DFT results

antifluorite dimagnesium germanide, on the lattice of Mg2Si | GGA-PBEsol | Hill shear modulus: 44.77 GPa | Hill-averaged Young's modulus: 106.5 GPa | C11: 118.2 GPa | C12: 26.75 GPa | C44: 44.16 GPa | Poisson's ratio (Voigt–Reuss–Hill average): 0.190 [measured: unstrained Mg2Ge (Fm-3m): shear modulus = 46.9 GPa (single crystal, isotropic average of measured single-crystal elastic constants), C11 = 118 GPa (single crystal, 298 K, adiabatic), C12 = 23 GPa (single crystal, 298 K, adiabatic), C44 = 47 GPa (single crystal, 298 K, adiabatic)]
Sn₂HfRuO₆ in C2/m | SevenNet-l3i5 (machine-learned potential) | Hill shear modulus: 49.06 GPa | Hill-averaged Young's modulus: 133.4 GPa | Poisson's ratio (Voigt–Reuss–Hill average): 0.359 | isotropic aggregate V$_P$: 5.354 km s⁻¹ | speed of sound (shear waves, polycrystal): 2.509 km s⁻¹ | Debye characteristic temperature from elastic data: 357.1 K
InGaAlP$_3$ in P3m1 | GFN1-xTB (tight binding) | Hill shear modulus: 32.57 GPa | Hill-averaged Young's modulus: 84.71 GPa | C11: 117.3 GPa | C12: 49.05 GPa | C13: 42.35 GPa | C33: 135.1 GPa
Ca₂LaRuO₆ in R3̄, on the lattice of Ba2LaRuO6 | GGA-PBEsol | Hill shear modulus: 48.94 GPa | Hill-averaged Young's modulus: 119.4 GPa | C11: 142.8 GPa | C12: 47.40 GPa | C13: 27.18 GPa | C33: 150.6 GPa
scandium(III) nitride (ScN) in P6$_3$mc, on the lattice of InN | SevenNet-l3i5 (machine-learned potential) | Hill shear modulus: 44.15 GPa | Hill-averaged Young's modulus: 114.7 GPa | C11: 159.8 GPa | C12: 70.66 GPa | C13: 68.47 GPa | C33: 125.8 GPa
magnesium silicon nitride (MgSiN$_2$) in P3m1 | r²SCAN | Hill shear modulus: 90.95 GPa | Hill-averaged Young's modulus: 230.2 GPa | C11: 318.3 GPa | C12: 111.7 GPa | C13: 69.14 GPa [measured: MgSiN2 (Pna21): shear modulus = 113 GPa (powder), Young's modulus = 281 GPa (powder)]
cubic barium metatitanate in Pm-3m | rigid-ion Morse (force field) | Hill shear modulus: 87.75 GPa | Hill-averaged Young's modulus: 223.2 GPa | C11: 227.4 GPa | C12: 130.5 GPa | C44: 130.5 GPa | Poisson's ratio (Voigt–Reuss–Hill average): 0.272 [measured: Young's modulus = 120 GPa (cubic, ceramic, above Tc), C11 = 214 GPa (cubic), C12 = 140 GPa (cubic), C44 = 108 GPa (cubic, single crystal, paraelectric phase); BaTiO3 (P4mm): Poisson's ratio = 0.3 (ceramic, poled, 5.55 g/cm3); BaTiO3 (tetragonal, P4mm): shear modulus = 67 GPa (293 K, polycrystal average from single-crystal data)]
In2TeSe in R3m | PET-OMat-S+D3(BJ) (machine-learned potential) | Hill shear modulus: 14.19 GPa | Hill-averaged Young's modulus: 35.79 GPa | C11: 55.76 GPa | C12: 20.03 GPa | C13: 11.59 GPa | C33: 35.01 GPa
trirutile lithium hexafluorotitanate | GGA-PBE | Hill shear modulus: 27.23 GPa | Hill-averaged Young's modulus: 68.59 GPa | C11: 81.01 GPa | C12: 39.33 GPa | C13: 23.65 GPa
MgCdPb$_2$O$_6$ in R3 | PET-MAD-S 1.6 (machine-learned potential) | Hill shear modulus: 53.70 GPa | Hill-averaged Young's modulus: 141.8 GPa | C11: 239.9 GPa | C12: 126.2 GPa | C13: 80.14 GPa | C33: 166.9 GPa
ordered Hf$_{0.75}$Zr$_{0.25}$O$_2$ in P1 | MACE-MPA-0 (machine-learned potential) | Hill shear modulus: 100.3 GPa | Hill-averaged Young's modulus: 258.1 GPa | Poisson's ratio (Voigt–Reuss–Hill average): 0.287 | isotropic aggregate V$_P$: 6.054 km s⁻¹ | speed of sound (shear waves, polycrystal): 3.308 km s⁻¹ | Debye characteristic temperature from elastic data: 488.1 K
Mo$_7$Ag in C2/m | PET-OMat-S (machine-learned potential) | Hill shear modulus: 84.84 GPa | Hill-averaged Young's modulus: 226.1 GPa